Calculated properties

[GW (G₀W₀@LDA)] hexagonal MoS4Sn (P-6m2): calculated band gap = 0.44 eV
[HSE06@PBE] tetragonal F2HK (I4/mcm), -1.2% equibiaxial strain in (110): calculated band gap = 9.87 eV
[AM05] cubic O3PbTi: calculated band gap = 1.66 eV
[DFT-PBEsol] rhombohedral La4O12Ti3 (R-3): calculated band gap = 2.98 eV; vs measured: band gap 3.95 eV (powder, diffuse reflectance onset)
[DFT (LDA)] monoclinic Al3Au2Co2In3 (Pm), +1.2% equibiaxial strain in (001): calculated band gap = 0.00 eV
[WC] ZrWS2 (Pmm2): calculated band gap = 0.00 eV
[B3LYP] tetragonal NbS4Sb (I-4): calculated band gap = 1.28 eV
[rVV10] orthorhombic Mo3NbSe2Te6 (Imm2): calculated band gap = 0.00 eV